Computed values

## jadarite NaLiHSiB<sub>3</sub>O<sub>8</sub>
PET-OMAD, Reuss's bound at 300 K, on a structure that the potential relaxed and DFT didn't results
bulk modulus: 50 GPa

## tetragonal CsPb<sub>2</sub>Br<sub>5</sub>
revPBE results
bulk modulus: 7 GPa
experiment: bulk modulus = 11.5 GPa (tetragonal layered, high-pressure diffraction)

## UO<sub>2</sub> in No. 225
vdW-DF-cx results
bulk modulus: 218 GPa
experiment: bulk modulus = 207 GPa (uraninite, isothermal, static compression)

## BaV<sub>6</sub>O<sub>11</sub> in No. 194
DFT (PBE) results
bulk modulus: 187 GPa

## MgAl<sub>2</sub>O<sub>4</sub> spinel in No. 227
optB88-vdW results
bulk modulus: 188 GPa
experiment: bulk modulus = 194 GPa (300 K)

## YAB (YAl<sub>3</sub>(BO<sub>3</sub>)<sub>4</sub>)
rVV10 results
bulk modulus: 188 GPa

## magnesite (MgCO<sub>3</sub>) in No. 167
HSE06+D3 results
bulk modulus: 119 GPa
experiment: bulk modulus = 114.7 GPa (Brillouin scattering)

## B2 MgAg
vdW-DF-cx results
bulk modulus: 70 GPa
experiment: bulk modulus = 65.5 GPa (beta', single crystal, 300 K, from single-crystal elastic constants)

## α-CsPbCl<sub>3</sub>
rVV10 results
bulk modulus: 26 GPa
experiment: bulk modulus = 20.5 GPa (cubic perovskite, single crystal, 323 K, adiabatic, Hill average from single-crystal elastic constants, ultrasonic pulse)

## rock-salt YbAs
rev-vdW-DF2 results
bulk modulus: 62 GPa
experiment: bulk modulus = 85 GPa (295 K, synchrotron powder X-ray diffraction under pressure)

## YCu2 in Imma
HSEsol results
bulk modulus: 86 GPa

## GdB<sub>6</sub> in No. 221
optB88-vdW results
bulk modulus: 169 GPa
experiment: bulk modulus = 190 GPa (single crystal, 298 K, X-ray compression)

## chalcopyrite AgGaS<sub>2</sub>
BEEF-vdW results
bulk modulus: 54 GPa
experiment: bulk modulus = 67 GPa (chalcopyrite)

## zinc-blende AlP
rev-vdW-DF2 results
bulk modulus: 84 GPa
experiment: bulk modulus = 95 GPa

## gahnite (ZnAl<sub>2</sub>O<sub>4</sub>)
DFT-LDA results
bulk modulus: 218 GPa
experiment: bulk modulus = 201.7 GPa

## CaTiSiO<sub>5</sub> in No. 15
vdW-DF3-opt2, Reuss's bound, as under hydrostatic pressure results
bulk modulus: 125 GPa
experiment: bulk modulus = 131.4 GPa (titanite structure, A2/a, isothermal, high-pressure phase, fit to data above 3.6 GPa, K' fixed at 4, high-pressure X-ray diffraction)